* InGa5P3As3 (Pmm2): SCAN calculated band gap Eg 1.18 eV
* TaNi5 (P-62m): rSCAN calculated band gap Eg 0.00 eV
* Al7P4Sb3 (R3), -2% biaxial strain in the (11-20) plane: SG4 calculated band gap Eg 0.84 eV
* Ni4O9P2 (Pnma): PBEsol+U calculated band gap Eg 2.65 eV
* As2GeTi4Zr2 (Amm2), at p = 3 GPa: BEEF-vdW calculated band gap Eg 0.00 eV
* Ag2Al3CuMo2 (P4mm): HISS calculated band gap Eg 0.00 eV
* InIrRhTi (I-4m2): HSE06 calculated band gap Eg 0.00 eV
* AsRbS3 (Immm), cell parameters taken from CsAsS3: M06-SX calculated band gap Eg 2.99 eV
* ZnHg3TeSe3 (Cm): HSE06 calculated band gap Eg 0.24 eV
* C5H6IN3O2 (P212121), at p = 0.5 GPa: HSE06+D3(BJ) calculated band gap Eg 2.57 eV; vs measured: C5H6IN3O2 (P212121) at ambient pressure: optical gap = 2.53 eV (UV-Vis transmission cutoff)
* ordered Ba2.5Sr0.5LaIn4 (I4/mmm), (100)-plane biaxial strain: -1%: HSE06 calculated band gap Eg 0.00 eV
* Al3In4P4Sb3 (R3m): HSE06 calculated band gap Eg 0.25 eV
* Au2PbSn3Sr3 (P1), Cm configuration, 33% heteroatomic pairs: HSEsol calculated band gap Eg 0.00 eV
* AlCdGaSSe2Te (P1), cell parameters taken from MgGaAlSe2TeS: r²SCAN calculated band gap Eg 1.99 eV
* ordered InP0.4As0.4Sb0.2 (C2): HSE06 calculated band gap Eg 0.65 eV
* HfPt2SnTe8 (P2/m): r2SCAN+rVV10 calculated band gap Eg 0.00 eV